Calculated properties

According to DFT-PBEsol, TiPtSi (space group F-43m) has a theoretical Eg of 0.90 eV.
At the DFT-PBEsol level, ordered AlP0.5Sb0.5 (space group P-4m2) ([110] axis strained uniaxially by +1.2%) shows a theoretical lowest direct bandgap of 0.488 eV.
According to AM05, sodium (Na) (space group Im-3m) has a bulk modulus B0 of 7 GPa. When it is measured, the bulk modulus is 6.8 GPa (experimental value quoted from Kittel's table).
At the PET-OMAD-S (machine-learned potential) level, Ti3Sb (space group Pm-3n) shows a longitudinal wave velocity of the polycrystalline aggregate of 4.959 km s⁻¹, an isotropic aggregate VS of 2.357 km s⁻¹ and a θD^el of 306.4 K. When it is measured, the Debye temperature is 251 K (polycrystal, calorimetric, T³ term of the low-temperature heat capacity).
According to DFT-PBE, HfZrN2 (space group P-6m2) has a min. optical phonon freq. at Γ (imag. as negative) of 146.2 cm-1.
According to PW91, rocksalt cesium chloride (space group Fm-3m) (remark: doubtful) has a hole eff. mass (directional harmonic avg.) of 1.850 m_0.
At the MS2 level, Ag2 Hf1 In1 (space group Fm-3m) shows a DOS within ~0.2 eV of EF of 0.343 states/eV per atom and a mean Fermi speed of 7.180 10⁵ m/s.
According to PET-OMAD-S (machine-learned potential), HfNbC2 (space group I41/amd) has a Voigt–Reuss–Hill shear modulus of 155.6 GPa, a Hill Young's modulus EH of 387.3 GPa, a stiffness matrix element C11 of 562.6 GPa, a stiffness matrix element C12 of 97.77 GPa, a stiffness matrix element C13 of 98.84 GPa and a stiffness matrix element C33 of 557.6 GPa.
According to DFT-PBEsol, 3C-silver has a stiffness matrix element C44 of 53.25 GPa, a νH of 0.366, a longitudinal wave velocity of the polycrystalline aggregate of 3.916 km s⁻¹, an isotropic aggregate VS of 1.800 km s⁻¹ and a θD^el of 236.5 K. In experiments on it, the C44 is 46.1 GPa (fcc, 298 K), the Poisson's ratio is 0.37 (fcc), the longitudinal speed of sound is 3.6 km/s (approximate), the transverse speed of sound is 1590 m/s (from measured elastic properties) and the Debye temperature is 225 K (compiled low-temperature limit).
According to DFT-PBEsol, Ag1 Ir1 Mo1 Ru1 (space group P3m1) (remark: without LO-TO splitting) has a highest Γ-point phonon frequency of 262 cm-1.
At the DFT-r2SCAN level, rocksalt titanium nitride ([110] axis strained uniaxially by -3.6%) shows a theoretical Eg of 0.00 eV. In experiments on unstrained TiN (rock-salt (B1), Fm-3m), the band gap is 0 eV (a metal, no gap).
According to SevenNet-0+D3(BJ) (machine-learned potential), C1 Cd1 Se3 (space group R-3c) has a bulk modulus B0 of 47 GPa.